Computed values

MoAlB MAB phase (Cmcm, #63) by PBEsol (remark: without LO-TO splitting) => highest zone-center phonon frequency 777 cm⁻¹
cubic BN, -4.5% biaxial strain in the (001) plane, other dimensions held by GFN1-xTB (tight binding) (remark: without LO-TO splitting) => highest zone-center phonon frequency 1125 cm⁻¹ [expt.: unstrained BN (zinc blende, F-43m): highest zone-centre phonon = 1055 cm⁻¹ (UV Raman)]